Simulation summary

formula, symmetry, case, theory, remark, theoretical band-gap energy [eV], lab value
ZrSiO4, P321, -, HSE06, -, 6.27, ZrSiO4 (I41/amd): band gap = 7.1 eV (estimate from synchrotron-excited luminescence spectra)
CdI2-type MgBr2, P-3m1, "sheet, 3 layers", PBE+D3(BJ), -, 4.63, bulk MgBr2 (P-3m1): band gap = 8.2 eV
Sc₃CuS₃Se₂, "P6̄2m, #189", -, LDA, -, 1.29, -
rock-salt YN, -, -, LDA, doubtful: the gap is so narrow that the bands may be crossed or inverted, 0.07, band gap = 1.5 eV